trigonal ordered Sn0.8Ge0.2Se2 (P-3m1, No. 164) was studied in MACE-MPA-0+D3(BJ) (machine-learned potential), where its compression modulus equals 27 GPa.

Within DFT (PBEsol), monoclinic Al2Zr6CO (C2/m, No. 12) (ε_biax = +2.4% in the (001) plane, all other strains zero) is found to have a computed band gap of 0.00 eV.

Within WC, tetragonal MgLiRbF4 (P4/mmm, No. 123) (pressure: 2 GPa) is found to have a conduction-band effective mass of 0.57 m_e.

rhombohedral Zn3Cd2S3Se2 (R3m, No. 160) was studied in MACE-MPA-0 (machine-learned potential), where its ΔEf equals -0.70 eV atom⁻¹.

Within DFT (r2SCAN), tetragonal Ni2Pd3CoSi3 (I-4m2, No. 119) (pressure: 12 GPa) is found to have a ΔV/V of -5.870 %.

orthorhombic SnPb3Se4 (Cmmm, No. 65) was studied in DFT (r2SCAN), where its Debye characteristic temperature from elastic data equals 214.8 K.

monoclinic ordered Sc0.875In0.125N (C2/m, No. 12) (+2.25% [010] uniaxial strain) was studied in PET-OMAD-S (machine-learned potential), where its average volume per atom equals 11.5 A^3/atom.

Within DFT (r2SCAN), monoclinic ZnHgCdSe3 (Cm, No. 8) is found to have an average Se-site bond length (4 nearest neighbors) of 2.598 Å.

monoclinic HfSSe (P2/m, No. 10) (ε_biax = +2.25% in the (100) plane, all other strains zero) was studied in PBE+D3(BJ), where its strain energy Es equals 9.695 meV per atom and its average of the two in-plane principal stresses (tension taken as positive) equals 3.240 GPa.

Within r2SCAN+rVV10, Ca4SnBi (P4mm) is found to have a computed band gap of 0.00 eV.

In the lab, unstrained SiC (P3m1) shows a volume of 10.35 Å³/atom (diffraction). 21R-SiC (-2% [1-100] uniaxial strain) was studied in MACE-MPA-0 (machine-learned potential), where its average volume per atom equals 10.4 A^3/atom.

FeRhNi2 (P3m1) was studied in DFT (PBE), where its ΔEf equals 0.04 eV atom⁻¹.

Within DFT (LDA), orthorhombic Zr2HfBa3O9 (Amm2, No. 38) (fixed Ba3HfTi2O9 cell) is found to have a conduction-band effective mass of 0.45 m_e.

tetragonal NbScCa2O6 (P4/mmm, No. 123) was studied in MACE-MPA-0+D3(BJ) (machine-learned potential), where its average volume per atom equals 13.1 A^3/atom.

Measurements on unstrained GaAs (F-43m) find a volume of 22.59 Å³/atom (diffraction). zincblende GaAs ((001) plane strained biaxially by -1.5%) was studied in DFT (PBE), where its average volume per atom equals 23.3 A^3/atom.

As measured, ScN (Fm-3m) has a volume of 10.94 Å³/atom (diffraction). rocksalt ScN (Fm-3m, No. 225) was studied in DFT (r2SCAN), where its average volume per atom equals 11.5 A^3/atom.

HfTiO2 (P321) was studied in DFT (PBEsol), where its a-axis lattice constant equals 5.088 Å, its cell length c equals 5.984 Å, its D_calc equals 9.591 g cm⁻³ and its mean distance to the closest neighbouring atom equals 2.077 Å.

Within revPBE+D3(BJ), orthorhombic Al3GaInSb5 (Imm2, No. 44) is found to have a conduction-band effective mass of 0.06 m_e.

Within DFT (PBEsol), orthorhombic MoTiSi4 (Amm2, No. 38) ((100) plane strained biaxially by -2.4%) is found to have an a-axis lattice constant of 3.713 Å, a b-axis lattice constant of 3.376 Å, a cell length c of 13.16 Å, a D_calc of 5.156 g cm⁻³, a mean distance to the closest neighbouring atom of 2.512 Å and a shortest bond length from Mo to its first coordination sphere of 2.581 Å.

Within SevenNet-0 (machine-learned potential), K2Sr2Si2O7 (P-3) (remark: without LO-TO splitting) is found to have a highest phonon wavenumber at q = 0 (without LO–TO splitting) of 975 cm⁻¹.

Within DFT (PBE), Cd3ZnSSe3 (Cm) (+2% biaxial strain in the (001) plane) is found to have a directionally averaged hole effective mass (harmonic mean) of 0.221 m_e, a strain energy Es of 4.361 meV per atom and an average of the two in-plane principal stresses (tension taken as positive) of 1.252 GPa.

BaSr2Ti2SnO9 (P3m1) (+1% biaxial strain in the (11-20) plane) was studied in DFT (PBE), where its average volume per atom equals 13.2 A^3/atom.

Within DFT (r2SCAN), monoclinic ordered Sn0.25Si0.75 (C2, No. 5) (fixed GeSi3 cell) is found to have an average DOS within approximately ±0.2 eV of the Fermi level of 0.143 states/eV per atom.

When CdTe (wurtzite, P63mc) is measured, the band gap is 1.53 eV (nanostructure, micro-photoluminescence). wurtzite CdTe (P63mc, No. 186) was studied in PBEsol0, where its computed lowest direct band-gap energy E_dir equals 2.255 eV.